ScGaN2 (space group P-4m2) was studied in PBEsol, where its C33 equals 214.9 GPa, its C44 equals 59.94 GPa, its ν_VRH equals 0.356, its isotropic aggregate V_P equals 7.045 km/s, its transverse wave speed c_T in a polycrystalline solid equals 3.330 km/s and its θ_D^el equals 477.1 K.
Within r2SCAN, NbMoAlC (space group P-6m2) is found to have a C33 of 319.1 GPa, a C44 of 151.0 GPa, a ν_VRH of 0.232, an isotropic aggregate V_P of 7.277 km/s, a transverse wave speed c_T in a polycrystalline solid of 4.296 km/s and a θ_D^el of 589.5 K.
MgZnO2 (space group R-3m) was studied in PBEsol, where its C33 equals 318.4 GPa, its C44 equals 69.16 GPa, its ν_VRH equals 0.289, its isotropic aggregate V_P equals 7.340 km/s, its transverse wave speed c_T in a polycrystalline solid equals 3.995 km/s and its θ_D^el equals 625.8 K.
CdCSe3 (space group R-3c) was studied in PBE, where its C33 equals 39.81 GPa, its C44 equals 8.15 GPa, its ν_VRH equals 0.366, its isotropic aggregate V_P equals 3.278 km/s, its transverse wave speed c_T in a polycrystalline solid equals 1.508 km/s and its θ_D^el equals 173.9 K.
Ta3Ru2Ti (space group P4/mmm) was studied in PBEsol, where its C33 equals 293.2 GPa, its C44 equals 97.56 GPa, its directionally averaged bare plasma frequency equals 3.724 eV, its Drude ħω_p (ab-plane component) equals 4.101 eV, its unscreened plasma frequency along c equals 2.820 eV and its direction-averaged ρλ equals 14.38 10⁻¹⁶ Ω m².
Within PBEsol, WSiAs (space group P4/nmm) is found to have a C33 of 313.9 GPa, a C44 of 99.73 GPa, a ν_VRH of 0.302, an isotropic aggregate V_P of 5.365 km/s, a transverse wave speed c_T in a polycrystalline solid of 2.860 km/s and a θ_D^el of 383.8 K.
zinc germanium nitride (space group R-3m) (-0.5% equibiaxial strain in (0001)) was studied in PBEsol, where its C33 equals 433.3 GPa, its C44 equals 56.57 GPa, its energy difference ΔE with respect to the unstrained lattice equals 1.015 meV atom⁻¹, its average in-plane normal stress (+ tensile, − compressive) equals -2.698 GPa, its ν_VRH equals 0.297 and its isotropic aggregate V_P equals 7.058 km/s.
Mg3ZnO4 (space group P4/mmm) (-0.8% biaxial strain in the (001) plane) was studied in PBEsol, where its C33 equals 274.9 GPa, its C44 equals 125.4 GPa, its energy difference ΔE with respect to the unstrained lattice equals 1.373 meV atom⁻¹, its average in-plane normal stress (+ tensile, − compressive) equals -2.569 GPa, its ν_VRH equals 0.232 and its isotropic aggregate V_P equals 8.481 km/s.
dolomite-type SrB2SnO6 (space group R-3) was studied in PBEsol, where its C33 equals 119.8 GPa, its C44 equals 41.58 GPa, its ν_VRH equals 0.309, its isotropic aggregate V_P equals 6.327 km/s, its transverse wave speed c_T in a polycrystalline solid equals 3.328 km/s and its θ_D^el equals 485.0 K.
Within PBEsol, Hf2ZrCN2 (space group P-3m1) is found to have a C33 of 467.2 GPa, a C44 of 202.4 GPa, a directionally averaged bare plasma frequency of 7.313 eV, a Drude ħω_p (ab-plane component) of 7.434 eV, an unscreened plasma frequency along c of 7.064 eV and a direction-averaged ρλ of 8.750 10⁻¹⁶ Ω m².
GaBP2 (space group P3m1) was studied in LDA, where its C33 equals 325.0 GPa, its C44 equals 65.35 GPa, its ν_VRH equals 0.219, its empirically predicted hardness H_V equals 12.25 GPa, its isotropic aggregate V_P equals 7.684 km/s and its transverse wave speed c_T in a polycrystalline solid equals 4.608 km/s.
WGeSi (space group P4/nmm) was studied in PBEsol, where its C33 equals 441.1 GPa, its C44 equals 182.1 GPa, its directionally averaged bare plasma frequency equals 2.779 eV, its Drude ħω_p (ab-plane component) equals 2.582 eV, its unscreened plasma frequency along c equals 3.136 eV and its direction-averaged ρλ equals 42.51 10⁻¹⁶ Ω m².
Within PBEsol, BaAlGeH (space group P3m1) is found to have a C33 of 63.12 GPa, a C44 of 43.49 GPa, a ν_VRH of 0.190, an isotropic aggregate V_P of 4.676 km/s, a transverse wave speed c_T in a polycrystalline solid of 2.894 km/s and a θ_D^el of 346.1 K.
zircon-type lutetium orthophosphate (space group I4_1/amd) was studied in PBEsol, where its C33 equals 381.6 GPa, its C44 equals 81.55 GPa, its ν_VRH equals 0.301, its isotropic aggregate V_P equals 6.231 km/s, its transverse wave speed c_T in a polycrystalline solid equals 3.326 km/s and its θ_D^el equals 490.7 K. Measurements on it find a C33 of 382 GPa (Brillouin scattering), a C44 of 84.6 GPa (Brillouin scattering), a Poisson's ratio of 0.31 (Hill average of elastic constants measured by Brillouin scattering), a longitudinal speed of sound of 6.396 km/s (single crystal, Hill average of earlier measured single-crystal elastic constants), a transverse speed of sound of 3.35 km/s (as a Hill average, from the elastic constants) and a Debye temperature of 495 K (as a Hill average, from the elastic constants).
hexagonal gallium(III) nitride (-2% uniaxial deformation along [0001]) was studied in PBEsol, where its C33 equals 383.7 GPa, its C44 equals 93.94 GPa, its energy difference ΔE with respect to the unstrained lattice equals 5.425 meV atom⁻¹, its ν_VRH equals 0.274, its isotropic aggregate V_P equals 7.434 km/s and its transverse wave speed c_T in a polycrystalline solid equals 4.147 km/s. Measurements on GaN (P63mc) find a Poisson's ratio of 0.23 (biaxial strain, survey of literature data, x-ray lattice strain). Measurements on unstrained GaN (P63mc) find a C44 of 105 GPa (single crystal, 300 K) and a transverse speed of sound of 4.44 km/s (from the single-crystal elastic constants). Measurements on unstrained GaN (wurtzite, P63mc) find a C33 of 379 GPa and a longitudinal speed of sound of 8 km/s.
beta-cristobalite-type germania (space group I-42d) was studied in PBEsol, where its C33 equals 46.97 GPa, its C44 equals 16.68 GPa, its ν_VRH equals 0.235, its isotropic aggregate V_P equals 3.696 km/s, its transverse wave speed c_T in a polycrystalline solid equals 2.174 km/s and its θ_D^el equals 284.0 K. When GeO2 (amorphous) is measured, the Poisson's ratio is 0.192, the transverse speed of sound is 2.21 km/s (290 K) and the Debye temperature is 307 K (from elastic constants, sound velocities). When GeO2 (rutile, P42/mnm) is measured, the longitudinal speed of sound is 8.56 km/s (298 K).
Within PBEsol, LiAg (space group R-3m) is found to have a C33 of 100.7 GPa, a C44 of 13.59 GPa, a maximum zone-centre phonon frequency ω_max of the modelled cell of 374.5 cm-1, a ν_VRH of 0.382, an isotropic aggregate V_P of 3.244 km/s and a transverse wave speed c_T in a polycrystalline solid of 1.420 km/s.
Within PBEsol, ScInN2 (space group P3m1) (+1.2% equibiaxial strain in (0001)) is found to have a C33 of 125.9 GPa, a C44 of 54.75 GPa, an energy difference ΔE with respect to the unstrained lattice of 2.439 meV atom⁻¹, an average in-plane normal stress (+ tensile, − compressive) of 2.231 GPa, a ν_VRH of 0.342 and an isotropic aggregate V_P of 5.983 km/s.
Within PBEsol, Nb2WCN2 (space group P3m1) is found to have a C33 of 822.7 GPa, a C44 of 247.2 GPa, a directionally averaged bare plasma frequency of 1.986 eV, a Drude ħω_p (ab-plane component) of 2.276 eV, an unscreened plasma frequency along c of 1.214 eV and a direction-averaged ρλ of 38.21 10⁻¹⁶ Ω m².
BaHgO2 (space group R-3m) (-0.5% equibiaxial strain in (0001)) was studied in PBEsol, where its C33 equals 145.4 GPa, its C44 equals 5.05 GPa, its energy difference ΔE with respect to the unstrained lattice equals 0.303 meV atom⁻¹, its average in-plane normal stress (+ tensile, − compressive) equals -0.331 GPa, its ν_VRH equals 0.397 and its isotropic aggregate V_P equals 3.232 km/s.
Within PBEsol, TaMoN2 (space group P-6m2) is found to have a C33 of 841.7 GPa, a C44 of 291.2 GPa, a ν_VRH of 0.230, an isotropic aggregate V_P of 7.423 km/s, a transverse wave speed c_T in a polycrystalline solid of 4.394 km/s and a θ_D^el of 668.4 K.
ZrVN (space group P4/nmm) was studied in r2SCAN, where its C33 equals 442.3 GPa, its C44 equals 136.5 GPa, its ν_VRH equals 0.239, its isotropic aggregate V_P equals 7.939 km/s, its transverse wave speed c_T in a polycrystalline solid equals 4.648 km/s and its θ_D^el equals 656.7 K.
Within PBEsol, theta-Al2Cu (space group I4/mcm) (at p = 6 GPa) is found to have a C33 of 233.7 GPa, a C44 of 35.35 GPa, a ν_VRH of 0.333, an isotropic aggregate V_P of 6.540 km/s, a transverse wave speed c_T in a polycrystalline solid of 3.270 km/s and a θ_D^el of 455.6 K. In the lab, Al2Cu (I4/mcm) at ambient pressure shows a Poisson's ratio of 0.34 (4.2 K, ultrasonic pulse-echo) and a Debye temperature of 402 K (single crystal, from elastic constants, pulse-echo-overlap elastic constants at 4.2 K).
PtS (space group P42/mmc) was studied in PBEsol, where its C33 equals 327.6 GPa, its C44 equals 28.37 GPa, its ν_VRH equals 0.395, its isotropic aggregate V_P equals 4.347 km/s, its transverse wave speed c_T in a polycrystalline solid equals 1.813 km/s and its θ_D^el equals 231.8 K.
Within r2SCAN, MoZr2C2N (space group P3m1) is found to have a C33 of 463.9 GPa, a C44 of 178.4 GPa, a directionally averaged bare plasma frequency of 3.135 eV, a Drude ħω_p (ab-plane component) of 3.490 eV, an unscreened plasma frequency along c of 2.263 eV and a direction-averaged ρλ of 17.79 10⁻¹⁶ Ω m².
HfTiC2 (space group I4_1/amd) was studied in r2SCAN, where its C33 equals 512.6 GPa, its C44 equals 180.2 GPa, its ν_VRH equals 0.201, its isotropic aggregate V_P equals 7.374 km/s, its transverse wave speed c_T in a polycrystalline solid equals 4.511 km/s and its θ_D^el equals 659.3 K.
Ta2NbC3 (space group I4/mmm) was studied in PBEsol, where its C33 equals 771.7 GPa, its C44 equals 186.2 GPa, its directionally averaged bare plasma frequency equals 6.992 eV, its Drude ħω_p (ab-plane component) equals 7.976 eV, its unscreened plasma frequency along c equals 4.407 eV and its direction-averaged ρλ equals 8.819 10⁻¹⁶ Ω m².
Ta2Re3 (space group R-3m) was studied in PBEsol, where its C33 equals 521.3 GPa, its C44 equals 151.1 GPa, its directionally averaged bare plasma frequency equals 6.409 eV, its Drude ħω_p (ab-plane component) equals 6.352 eV, its unscreened plasma frequency along c equals 6.521 eV and its direction-averaged ρλ equals 8.413 10⁻¹⁶ Ω m².
Within PBEsol, Ta2Mo3 (space group R-3m) is found to have a C33 of 346.5 GPa, a C44 of 120.8 GPa, a directionally averaged bare plasma frequency of 6.568 eV, a Drude ħω_p (ab-plane component) of 6.840 eV, an unscreened plasma frequency along c of 5.986 eV and a direction-averaged ρλ of 8.895 10⁻¹⁶ Ω m².
CuAl2-type dichromium boride was studied in PBEsol, where its C33 equals 528.0 GPa, its C44 equals 221.9 GPa, its ν_VRH equals 0.238, its isotropic aggregate V_P equals 9.139 km/s, its transverse wave speed c_T in a polycrystalline solid equals 5.356 km/s and its θ_D^el equals 846.3 K. As measured, Cr2B (Cr2B intermetallic, Fddd) has a Debye temperature of 804 K (calorimetric, heat capacity).
Within PBEsol, InAl2N3 (space group P3m1) (-1.5% equibiaxial strain in (0001)) is found to have a C33 of 408.8 GPa, a C44 of 65.28 GPa, an energy difference ΔE with respect to the unstrained lattice of 6.833 meV atom⁻¹, an average in-plane normal stress (+ tensile, − compressive) of -5.976 GPa, a ν_VRH of 0.304 and an isotropic aggregate V_P of 7.822 km/s.
HfAl3B8 (space group P6/mmm) was studied in PBEsol, where its C33 equals 403.6 GPa, its C44 equals 71.72 GPa, its maximum zone-centre phonon frequency ω_max of the modelled cell equals 963.0 cm-1, its ΔE_mix vs. P6/mmm HfB2 and P6/mmm AlB2 equals 81.71 meV atom⁻¹, its ν_VRH equals 0.258 and its isotropic aggregate V_P equals 8.261 km/s.